Calculated properties

GaAlO3 [Cm], +2% uniaxial strain along [001] / PET-MAD-S 1.6 (machine-learned potential) / strain energy Es 3.355 meV per atom / σ (uniaxial, tension positive) 5.477 GPa
KLaF4 [P-6m2] / PBE+D3(BJ) / ΔHf -3.8 eV atom⁻¹
YInAlN3 [I4mm], at 5 GPa / PBE0@PBE / calculated bandgap energy 2.9 eV
ZnSiO3 [R32], +3.6% uniaxial strain along [0001] / LDA / calculated bandgap energy 3.2 eV
TaS2, two-dimensional crystal, +2% biaxial strain in its plane / PBEsol+SOC / N(E) within ~0.2 eV of EF 0.726 states/eV per atom / strain energy Es 11.82 meV per atom / mean in-plane 2D stress (positive = tensile) 3.030 N/m
ordered W0.5Mo0.5Se2, two-dimensional crystal / HSE03 / electron affinity 3.8 eV
BaCaZrNbO6 [F-43m] / PBEsol / mean atomic volume 14 A^3/atom
BaSrHgAs2 [P3m1], +4.5% uniaxial strain along [1-100] / PBE (remark: doubtful) / N(E) within ~0.2 eV of EF 0.122 states/eV per atom
NbWCN [Pmm2] / MACE-MPA-0 (machine-learned potential) / mean atomic volume 11 A^3/atom
LiCaGa [P-6m2] / PET-OMat-S (machine-learned potential) / B0 26 GPa
InS [Fm-3m] / PBE+D3(BJ) / ΔHf -0.5 eV atom⁻¹ [observed: InS (Pnnm): formation enthalpy = -140.6 kJ/mol (298 K)]
rock-salt ZnSe / revPBE / B0 66 GPa [observed: ZnSe (F-43m): bulk modulus = 64.9 GPa (polycrystal, ultrasonic pulse-echo overlap)]
ordered Sn0.0625Si0.4375Ge0.5 [Cm], +1.2% biaxial strain in the (100) plane / PBE / mean atomic volume 23 A^3/atom
Rb2Sn2O5 [P4/mmm] / SevenNet-l3i5 (machine-learned potential) / mean atomic volume 17 A^3/atom
Mg2CdZn3Se6 [P3m1], -0.5% biaxial strain in the (11-20) plane / PBEsol / conduction-band effective mass 0.12 m_e
ordered CdS0.25Se0.25Te0.5 [P3m1], -1% uniaxial strain along [0001] / MACE-MPA-0 (machine-learned potential) / mean atomic volume 32 A^3/atom
CoNbAl6 [C2/m] / PET-OMat-S (machine-learned potential) / mean atomic volume 15 A^3/atom
tetragonal WSi2, -1% uniaxial strain along [001] / PET-OMat-S (machine-learned potential) / mean atomic volume 14 A^3/atom [observed: unstrained WSi2 (I4/mmm): volume = 13.48 Å³/atom (diffraction)]
Al2CoCu [P4/mmm] / LDA / mean atomic volume 12 A^3/atom
Ho4CoCd [F-43m] / PBE / mean atomic volume 25 A^3/atom
antiperovskite Mn3GaC [Pm-3m], spins ferromagnetic / PBEsol / a 3.762 Å / crystal density 7.688 g/cc / ⟨dNN⟩ 2.037 Å [observed: Mn3GaC (cubic perovskite, Pm-3m): a = 3.898 Å (X-ray diffraction)]
ordered GaTa0.5Nb0.5N2 [P-6m2], P-6m2 order with 40% unlike pairs / PBE / a 2.985 Å / c-axis length 10.61 Å / crystal density 9.519 g/cc / ⟨dNN⟩ 2.147 Å
monoclinic HfO2 [P2_1/c] / SevenNet-0+D3(BJ) (machine-learned potential) / relative energy (fluorite-type polymorph taken as zero) -70.40 meV per atom
SnSiC2 [P63mc], -2.4% biaxial strain in the (0001) plane / PET-OMAD-S+D3(BJ) (machine-learned potential) / minimum optical phonon frequency ω_min at the Γ point (imaginary modes negative) 80.48 cm⁻¹